DFT results

AgTaO3 (Pm-3m)
functional: DFT (LDA)
average electron effective mass: 0.33 m₀

Au2Ag2SnSb (Pmm2)
functional: MACE-MPA-0 (machine-learned potential)
remark: without LO-TO splitting
highest phonon wavenumber at q = 0 (without LO–TO splitting): 139 1/cm

KNbO3 (P4mm), (001) plane strained biaxially by +2.25%, remaining dimensions unchanged
functional: GW (G0W0 from PBE)
computed direct band gap: 3.333 eV

SrSnTi2O6 (P4/mmm), pressure: 8 GPa
functional: DFT-PBE
average electron effective mass: 0.59 m₀

Au4InBi (R3), -1.5% uniaxial strain along [0001]
functional: PET-MAD-S 1.6 (machine-learned potential)
V/N: 20.9 Å³/atom

Al3PAs2 (Cmc21), -1.5% uniaxial strain along [010]
functional: HSE06@PBE
computed direct band gap: 2.728 eV

M'-GdTaO4
functional: DFT-PBEsol
V/N: 12.5 Å³/atom
lab value: volume 12.61 Å³/atom (diffraction)

BN (P-6m2), +2% isotropic strain within the (0001) plane
functional: DFT (LDA)
energy relative to the unstrained structure: 23.24 meV/atom
avg. in-plane stress (+ = tension): 21.05 GPa